Task: estimate the GGA-PBE result for a neutral arsenic antisite on the phosphorus site (next to 3 Al and 1 Ga) in Al$_{3}$GaP$_{2}$As$_{2}$ [Pm, No. 6] (32-atom supercell, referenced to the pure elements).
Answer: formation energy 0.3 eV

When undoped GaN (phase not stated) is measured, the band gap is 3.4 eV (direct, approximate).
Q: What does HSE06@PBE give for a neutral O interstitial in rock-salt GaN [Fm-3m] (32-atom cell)?
A: The theoretical widest gap near the Fermi level is 1.732 eV and the theoretical gap between filled and empty levels is 1.732 eV.

Q: What does DFT-LDA give for the (110) surface of NbVN$_{2}$ [Cmc2$_{1}$, No. 36] (11.8 Å thin film)?
A: The work function is 3.2 eV.

Q: What does GGA-PBEsol give for VHfB$_{2}$ [Pmn2$_{1}$, No. 31]?
A: The density of states within about 0.2 eV of the Fermi level is 0.414 states/eV per atom.

Task: estimate the PW91 result for the (11$\bar{2}$0) surface of HgCd$_{2}$S$_{2}$Te [P3m1, No. 156] (6.4 Å thin film) (remark: doubtful: it includes the strain energy of another functional's geometry).
Answer: surface energy 0.2 J/m2

Q: What does vdW-DF-cx give for the (110) surface of CrNb$_{4}$N$_{5}$ [I4/mmm, No. 139] (8.6 Å thin film) (remark: not the ground state)?
A: The magnetic moment is 0.3 μB/atom.

Q: What does SevenNet-0+D3(BJ) (machine-learned potential) give for ScBi$_{2}$SbSe$_{2}$Te$_{4}$ [Pm, No. 6]?
A: The shear modulus (Hill average) is 11.59 GPa, the Young's modulus (Hill average) is 31.49 GPa and the Poisson's ratio (Hill average) is 0.359.

Task: estimate the HSEsol result for Mg$_{3}$SeTe$_{2}$ [C2/m, No. 12].
Answer: theoretical band gap 1.2 eV

Measurements on undoped PbS0.5Se0.5 (alloy, Fm-3m) find a band gap of 0.33 eV (300 K).
Task: estimate the GGA-PBEsol result for indium at the lead position in Pb$_{2}$SSe [R$\bar{3}$m, No. 166] (1/14 substitution).
Answer: theoretical widest gap near the Fermi level 0.520 eV and theoretical gap between filled and empty levels 0.000 eV

Q: What does SCAN give for the (111) surface of vacancy-ordered double perovskite PdRb$_{2}$Cl$_{6}$ (5.7 Å thin film) (remark: doubtful: it includes the strain energy of another functional's geometry)?
A: The surface energy is 0.1 J/m2.

Task: estimate the GGA-PBE result for Ti$_{6}$BSi$_{2}$ [P$\bar{6}$2m, No. 189].
Answer: density of states within about 0.4 eV of the Fermi level 0.719 states/eV per atom

Task: estimate the GGA-PBE result for the (0001) surface of HfZr3 [P63/mmc] (10.2 Å film).
Answer: density of states within about 0.2 eV of the Fermi level 1.520 states/eV per atom

Q: What does GGA-PBE give for Te substituting for As (site 4 of 4) in In2Al3As4Sb [Cm] (1 in 12) (remark: doubtful)?
A: The net spin moment of the cell is 0.093 μB and the largest spin moment on one atom is 0.004 μB.

Q: What does MS2 give for a 2D slab of GaAl$_{5}$Se$_{6}$ (remark: doubtful)?
A: The electron affinity is 3.6 eV.

Q: What does AM05 give for indium at the cadmium position in Ga$_{2}$CdGeN$_{4}$ [I$\bar{4}$, No. 82] (+1.5% (001) epitaxial strain, dopant fraction 1/4) (remark: doubtful: it includes the strain energy of another functional's geometry)?
A: The substitution energy is 0.6 eV.

Task: estimate the MACE-MPA-0 (machine-learned potential) result for a 2D slab of PdPtS$_{4}$ [P2/m, No. 10] (1L) (remark: doubtful: it includes the strain energy of another functional's geometry).
Answer: formation energy -0.2 eV/atom